Sn2SiGe3 (space group No. 8) by PET-MAD-S 1.6 (machine-learned potential) → G_VRH 30.61 GPa, VRH-averaged elastic modulus E 77.70 GPa, highest zone-center phonon frequency of the computed cell 371.1 cm⁻¹, E_mix (ref. SnSi2 and SnGe2, both Cm) -0.271 meV per atom, Poisson's ratio (Voigt–Reuss–Hill average) 0.269, estimated Vickers hardness (empirical correlation) 4.622 GPa
PbAgPt (space group No. 74) by MACE-MPA-0 (machine-learned potential) → V/N 21.1 A^3/atom
Nb2CO (space group R-3m), (10-10) surface, 3.7 Å film by DFT (PBE) → DOS within ~0.2 eV of EF 0.448 states/eV per atom
PtSSe (space group No. 12), neutral S vacancy, 36-atom cell, from the pure elements by PBE+D3(BJ) → energy of formation 2.35 eV
ZrTiO4 (space group I-4m2) by LDA+U → computed energy band gap 2.55 eV [lab value: ZrTiO4 (alloy, Pbcn): band gap 3.65 eV (diffuse reflectance at room temperature)]
W2Ti (space group No. 65), (010) face, 20.2 Å film by DFT (PBE) → work function 4.54 eV
Ag3HgLi12 (space group Pm-3m) by PBE+D3 → DOS within ~0.4 eV of EF 0.382 states/eV per atom
CuCo (space group No. 187), (11-20) face, 5.0 Å film by vdW-DF-cx → work function 4.33 eV
CuNiCoMo (space group No. 119), (100) face, 5.4 Å film by DFT (PBE) → DOS within ~0.2 eV of EF 1.358 states/eV per atom
WMoSi4 (space group C2/m), neutral Mo vacancy, 36-atom cell, from the pure elements by DFT (PBEsol) → energy of formation 3.87 eV
ScInO3 (space group No. 12), (100) face, 23.0 Å film by DFT (PBEsol) → mean NN distance 2.049 Å, film thickness (nucleus to nucleus) 21.50 Å, minimum interatomic distance 1.980 Å
ilmenite-type TaLiO3 by DFT (PBE) → C44 12.90 GPa
B2 AlPt (space group No. 221), (110) face, 4.3 Å film by MEAM (force field) → E_surf 1.71 J m-2
Sb, (0001) film, about 7 Å thick, with As for the outermost Sb by PW91 (remark: doubtful) → DOS within ~0.2 eV of EF 0.186 states/eV per atom
Al2Se3 (space group Cc), (010) surface, 13.4 Å film by DFT (PBEsol) → ionisation energy 6.04 eV
Zn4Li4As3P (space group No. 215), neutral Zn vacancy, 24-atom cell, from the pure elements by PET-OMat-S+D3(BJ) (machine-learned potential) → energy of formation 2.23 eV
Cd4STe2Se (space group Pmm2) by PET-OMat-S+D3(BJ) (machine-learned potential) → B0 46 GPa
Pb4C3Sn (space group P-43m) by DFT (PBE) → a-axis length 5.781 Å, mass per unit volume 8.454 g/cm^3, mean NN distance 2.470 Å, mean nearest-neighbour (NN) distance of tin for a coordination number of 4 2.766 Å
PbO-type FeTe by PBE+D3(BJ) → heat of formation -0.06 eV atom⁻¹
Al4P2AsSb (space group No. 160) by revPBE → harmonic mean of the directional hole effective masses 0.275 m_e
RuAl, (110) film, about 8 Å thick, with Ti for the outermost Al by PW91 → DOS within ~0.2 eV of EF 0.801 states/eV per atom
CoNiGeSi (space group Pmc21) by SevenNet-l3i5 (machine-learned potential) → softest optical mode frequency at q = 0 (negative if unstable) 127.0 cm⁻¹
zinc-blende SnC (space group F-43m), (110) surface, 3.6 Å film, hydrogen-capped by SevenNet-0 (machine-learned potential) → E_surf with the bulk solid and H2 molecules as reference states -0.067 J m-2
GaAlP2 (space group P-4m2), (100) surface, 9.7 Å film by HSE06@PBE → conduction band minimum below the vacuum level 4.24 eV
Hf2GeSiO8 (space group No. 12) by MACE-MPA-0 (machine-learned potential) → V/N 10.7 A^3/atom
HfZrN2 (space group P-6m2), neutral N vacancy, 36-atom cell, from the pure elements by MACE-MPA-0 (machine-learned potential) → energy of formation 3.12 eV
ordered Ga0.5Al0.5N (space group No. 160), Cd-on-Al substitution, 1 in 7 by DFT (PBEsol) → computed maximum gap around the Fermi energy 2.177 eV, computed energy separation between the highest filled and lowest empty states 0.000 eV
HgPbS2 (space group P4/mmm) by WC (remark: doubtful: it includes the strain energy of another functional's geometry) → E_mix (ref. PbS and HgS, both Fm-3m) 44.54 meV per atom
Mo3GeSi5 (space group No. 42), As-on-Si substitution (next to 3 Ge, 5 Mo and 2 Si), 1 in 15 by DFT (PBEsol) → DOS within ~0.4 eV of EF 0.181 states/eV per atom
ordered Cd0.5Zn0.5O (space group No. 156), (11-20) face, 3.4 Å film by HSE06@PBE → computed Eg^dir 2.943 eV
InCuO2 (space group No. 156), (11-20) face, 5.2 Å film by DFT (PBE) → ionisation energy 4.65 eV
CoMnBe2 (space group No. 225), (110) face, 3.7 Å film by DFT (PBEsol) → mean NN distance 2.223 Å, film thickness (nucleus to nucleus) 2.121 Å, minimum interatomic distance 2.171 Å